At the HSE level, orthorhombic TlAgTe in Pnma shows an atomic volume of 29 Å³ per atom. Measurements on it find a volume of 27.63 Å³/atom (diffraction).
At the r²SCAN level, orthorhombic Ti4MoCo(100) surface in Cmmm shows a surface energy of 2.0 J/m^2.
At the HSE level, Na3LaO3 in Pm-3m shows a calculated minimum direct band gap of 2.33 eV.
According to r2SCAN+rVV10, triclinic Ba3Nb2O2(PO4)4(001) surface in P-1 has an ionization potential of 6.6 eV.
At the HSE level, tetragonal Ga2SnTe in I-42d shows a total magnetic moment per atom of 0.0 Bohr magnetons per atom.
According to r²SCAN, orthorhombic Sr2Rh5B4 in Fmmm has an atomic volume of 14 Å³ per atom. In the lab, Sr2Rh5B4 (Fmmm) shows a volume of 14.64 Å³/atom (diffraction).
At the r²SCAN level, tetragonal Fe2Co5Si in P4/mmm shows an enthalpy of formation of -0.2 eV atom⁻¹.
At the r2SCAN+U level, pyrochlore Mn2In2O7 shows a shear modulus of 110 GPa and a Young's modulus of 282 GPa.
At the the RPA on the bulk modulus (on r2SCAN's orbitals) level, orthorhombic Zr3NiO in Cmcm shows a B0 (RPA) of 163 GPa.
According to r²SCAN, orthorhombic Au2TiAl in Pmmn has an atomic volume of 16 Å³ per atom.
According to HSE, rhombohedral Cu2TcI6 in R-3 has a calculated minimum direct band gap of 1.32 eV.
According to r²SCAN, ZrNF in P21/c has an atomic volume of 13 Å³ per atom.
At the r2SCAN+U+rVV10 level, orthorhombic NaTiF4 in Pbcn shows a site magnetic moment (max.) of 0.69 μ_B, a spontaneous magnetization of 0.00 T and an energetic preference for ferromagnetism over the lowest-lying alternative ordering of -6 meV per magnetic atom.
According to r²SCAN, hexagonal ditantalum nitride in P-31m has a mass per unit volume of 15.67 g/cc, an energy above the lowest-energy combination of other phases of -108 meV/atom, an atomization energy per atom of 7.94 eV atom⁻¹ and a total DOS at the Fermi energy of 0.29 per eV per atom. Experiment gives Ta2N (P63/mmc) a cohesive energy of 7.98 eV per atom (atomization enthalpy at 298 K, thermochemical cycle). Experiment gives Ta2N (hexagonal, P63/mmc) a density of 15600 kg/m³.
At the r²SCAN level, monoclinic MnFeSi2(110) surface in P2_1 shows a surface energy of 1.8 J/m^2.
At the optB86b-vdW level, rhombohedral InAsTe3 in R3m shows a total magnetic moment per atom of 0.0 Bohr magnetons per atom.